Simulation summary

* CdO in P42/mnm, (001) surface, 7.2 Å film: r2SCAN+rVV10 ionization energy 5.9 eV
* zinc-blende InSb in F-43m, (110) surface, 6.9 Å film: DFT-PBEsol ionization energy 4.6 eV; vs measured: ionisation energy 4.77 eV (single crystal, (110) face, photoelectric threshold)
* wurtzite boron nitride, (10-10) face, 4.4 Å thick: DFT-PBE ionization energy 5.8 eV
* rutile tin(IV) oxide, (100) face, 9.5 Å thick: DFT-PBEsol ionization energy 8.1 eV; vs measured: SnO2 (rutile, P42/mnm): ionisation energy 8.5 eV
* AuYS2 in P3m1, No. 156, (11-20) face, 11.0 Å thick: DFT-PBE ionization energy 4.1 eV
* CdCl2 in R-3m, sheet, 5 layers: PBE+D3(BJ) ionization energy 7.9 eV
* Ga2AlPAs2 in P3m1, No. 156, (11-20) face, 7.9 Å thick: DFT-PBEsol ionization energy 5.2 eV
* ordered Cd0.5Hg0.5Se0.5Te0.5 in P3m1, No. 156, (11-20) face, 6.8 Å thick: DFT-PBE ionization energy 5.4 eV
* galena (PbS) in Fm-3m, (001) surface, 15.0 Å film: DFT-PBE ionization energy 4.4 eV; vs measured: PbS (Fm-3m): ionisation energy 5 eV (photoemission threshold)
* orthorhombic germanium(II) selenide, sheet, 4L: RPBE ionization energy 4.5 eV; vs measured: GeSe (orthorhombic (GeS-type, Pnma)): ionisation energy 5.47 eV (photoemission)
* tetragonal silver gallium disulfide, (110) face, 4.0 Å thick: DFT-PBEsol ionization energy 6.3 eV
* ordered Hf0.5Ti0.5O2, (100) film, with a thickness of about 12 Å, orientation given in the ordered crystal's own axes: HSEsol ionization energy 8.3 eV
* aluminium nitride in F-43m, No. 216, (110) face, 9.2 Å thick: DFT (LDA) ionization energy 5.9 eV; vs measured: AlN (P63mc): ionisation energy 9.5 eV (air-exposed epitaxial film, unchanged after sputter and anneal, synchrotron ARUPS)
* PbCdTe2 in R-3m, No. 166, (11-20) face, 6.7 Å thick: DFT-PBE ionization energy 4.6 eV
* strontium dihydride in Fm-3m, No. 225, (111) face, 13.5 Å thick: HSE06@PBE ionization energy 4.7 eV
* In3GaTe4 in Pm, sheet, 3 layers: r2SCAN+rVV10 (remark: doubtful) ionization energy 5.2 eV
* sodium orthothiostannate in P-42_1c, No. 114, (001) face, 6.9 Å thick: DFT (LDA) ionization energy 6.1 eV
* Ga2AlAs3 in P3m1, (11-20) surface, 4.1 Å film: DFT-PBE ionization energy 5.4 eV
* La2YLuO6 in Cm, No. 8, (010) face, 5.7 Å thick: DFT-PBE ionization energy 4.0 eV
* chalcopyrite CuTlSe2, (110) face, 4.1 Å thick: DFT-PBEsol ionization energy 4.9 eV
* GeHfO4 in P6_3mc, No. 186, (10-10) face, 5.2 Å thick: DFT-PBE ionization energy 5.7 eV
* ordered Ge0.5Si0.5O2 in Cmmm, No. 65, (010) face, 15.3 Å thick: MS2 ionization energy 7.9 eV
* orthorhombic tridymite (SiO2) in C2221, (110) surface, 4.4 Å film: DFT-PBE ionization energy 8.3 eV; vs measured: SiO2 (amorphous): ionisation energy 9.4 eV
* orthorhombic germanium(II) sulfide, sheet, 3L: vdW-DF-C09 ionization energy 4.9 eV; vs measured: GeS (orthorhombic (GeS-type, Pnma)): ionisation energy 5.7 eV (photoemission)